Au2HgSiSTe3 [Cm] by PBEsol -> volume 27.5 Å^3/atom
pilsenite (Bi₄Te₃) by r2SCAN -> volume 36.0 Å^3/atom; vs measured: volume 34.22 Å³/atom (diffraction)
AgPdCaSi₂ [I-4m2] by PBEsol -> volume 17.7 Å^3/atom
Y2C3 [I-43d] by PBEsol -> volume 13.5 Å^3/atom
WIn₆O₁₂ [R-3], ε_biax = +0.75% in the (11-20) plane by HSE06 -> volume 12.4 Å^3/atom; vs measured: unstrained WIn6O12 (R-3): volume 12.19 Å³/atom (diffraction)
Ni₄CoPtFe₂ [P4/mmm] by PBEsol -> volume 11.3 Å^3/atom
Gd₃S₂F₄ [I4/mmm], +1.5% strain applied along the [001] axis by PET-OMat-S (machine-learned potential) -> volume 17.1 Å^3/atom
O (oxygen) [I4/mmm], under a pressure of 4 GPa, initially Fmmm by r2SCAN+D3(BJ) (remark: doubtful: the cell's symmetry or starting geometry may have kept it from a lower structure) -> volume 9.4 Å^3/atom
AgAuLa₂Mg₄ [Pm] by r2SCAN -> volume 24.9 Å^3/atom
SnCuO₂ [C2/m], ε_biax = -3% in the (010) plane by r2SCAN+D3(BJ) -> volume 15.6 Å^3/atom
Cu₂La₂Ba₂Se₃S₃ [Pm], ε_biax = +1.5% in the (001) plane by HSE06 -> volume 28.5 Å^3/atom
PdPtGe [P63mc], -1.2% biaxial strain in the (0001) plane by PBEsol -> volume 15.6 Å^3/atom
PbPt₆Ta [Cmmm], ordered Cmmm structure by PBEsol -> volume 16.2 Å^3/atom
LaO₂ [P4₂/mnm] by r2SCAN -> volume 16.4 Å^3/atom
PdPtIrSi₃ [P4mm], under an applied pressure of 20 GPa by r2SCAN -> volume 12.8 Å^3/atom
CoZr₂Si₂ [C2/m], -0.75% strain applied along the [001] axis by PBEsol -> volume 15.5 Å^3/atom